Compound; Symmetry; System; Method; Result; measured
CdF2; No. 136; temperature: 300; PET-MAD; "lattice thermal conductivity along the most conductive direction at 300 K from the Boltzmann transport equation with a machine-learned potential 3.15 W m-1 K-1; phonon thermal conductivity κph in the direction where it is lowest, from the Boltzmann equation with an ML potential at 300 K 2.73 W m-1 K-1; max/min LTC anisotropy at 300 K (MLIP-BTE) 1.15; Tr(κL)/3 of the isotope-pure crystal at 300 K from the phonon Boltzmann equation with an ML interatomic potential 2.88 W m-1 K-1; avg. phonon linewidth/frequency (300 K, BTE, ML potential) 6.6 %; MFP below which phonons contribute 50% of κ_lat at 300 K (ML potential, BTE) 5.8 nm"; -
Tl3SeCl; No. 62; -; r²SCAN+rVV10; computed VBM–CBM gap 0.00 eV; -
NbSr2TlO6; No. 14; -; r2SCAN; V/N 14.0 A^3/atom; -
Pd2BeS3; No. 119; -; r2SCAN; "theoretical density 5.08 g/cm³; energy above the convex hull of competing phases 18 meV/atom; cohesive energy 4.18 eV/atom"; -
SrPF7; No. 129; -; r2SCAN; magnetization M 0.00 μB/atom; -
NiMoB2; No. 62; -; PBEsol, quasi-harmonic to first order; "PBEsol coefficient of linear thermal expansion (CLTE) at 300 K, averaged over the three axes 6.6 ×10⁻⁶ K⁻¹; linear thermal expansivity α averaged from 300 K to 1000 K using the PBEsol functional 8.1 ×10⁻⁶ K⁻¹; average Grüneisen parameter at 300 K (PBEsol) 1.77; PBEsol thermal pressure coefficient at 300 K 5.95 MPa/K"; -
Bi2Ca2Sr; No. 164; temperature: 300; Boltzmann equation in r²SCAN+rVV10; mean phonon thermal conductivity κph at 300 K calculated using r2SCAN with van der Waals corrections 2.58 W m-1 K-1; -
Be3Mn8B6; No. 65; -; r2SCAN; ΔHf -0.32 eV/atom; -
TcReV2; No. 225; -; r2SCAN; room-temperature resistivity 8.1 micro-ohm cm; -
CaB2O4-I; -; -; r²SCAN+rVV10; V/N 10.8 A^3/atom; volume 10.98 Å³/atom (diffraction)
beta-ZrNCl; -; -; r²SCAN+D4, averaged at 300 K; mean hole effective mass mh* 1.20 mₑ; -
VSnS2; No. 187; -; r²SCAN+rVV10; ΔHf -0.87 eV/atom; -
MgRb2Cl4; No. 139; -; r²SCAN+rVV10; "min. optical phonon freq. (Γ point) 58 1/cm; highest optical phonon frequency for q → 0 including the nonanalytic term 342 1/cm; mean infrared-active phonon frequency 104 1/cm"; -
LuCsF4; No. 63; -; r²SCAN, of the electrons alone, at long wavelengths; "refractive index 1.442; refractive index anisotropy (Δn) 0.019"; -
AgSr2LiAs2; No. 187; -; r²SCAN+rVV10; "m*_DOS,e 0.098 mₑ; smallest principal value of the conduction-band effective mass tensor 0.07 mₑ; effective electron mass mn* in the direction of largest mass 0.286 mₑ; energy separation to the next conduction band at the CBM 0.81 eV; hole density-of-states effective mass 0.486 mₑ; hole effective mass in the lightest direction 0.178 mₑ"; -
Ti2AlB2; P-6m2; temperature: 1200; PET-MAD; "mean linear thermal expansion coefficient from 300 to 1200 K by molecular dynamics with a universal interatomic potential 10.9 ×10⁻⁶ K⁻¹; max-to-min spread Δα of the unit-cell axial expansivities between 300 and 1200 K in MD simulations using a universal potential 2.4 ×10⁻⁶ K⁻¹"; -
Pb2SiO4; R3; -; r2SCAN; ion-clamped dielectric constant (r²SCAN) 3.68; -
TlH3S2; Pmma; -; r²SCAN+rVV10; V/N 20.4 A^3/atom; -
Ca3P2; No. 164; -; r2SCAN; "high-frequency dielectric constant 6.45; min. optical phonon freq. (Γ point) 138 1/cm; highest optical phonon frequency for q → 0 including the nonanalytic term 353 1/cm; mean infrared-active phonon frequency 178 1/cm"; -
MoSe2; No. 157; -; r2SCAN; high-frequency dielectric constant 18.14; MoSe2 (2H, P63/mmc): electronic permittivity 17.1 (in the basal plane, infrared reflectivity)
SnMoNb2H2; No. 131; -; r2SCAN; V/N 12.9 A^3/atom; -
Al2Ru3; No. 139; -; r2SCAN; ΔHf -0.53 eV/atom; -
BiAgLi2Se3; No. 9; -; r²SCAN+rVV10; V/N 23.1 A^3/atom; -
ThB12; No. 225; -; r2SCAN; rms Fermi velocity 9.80 10⁵ m/s; -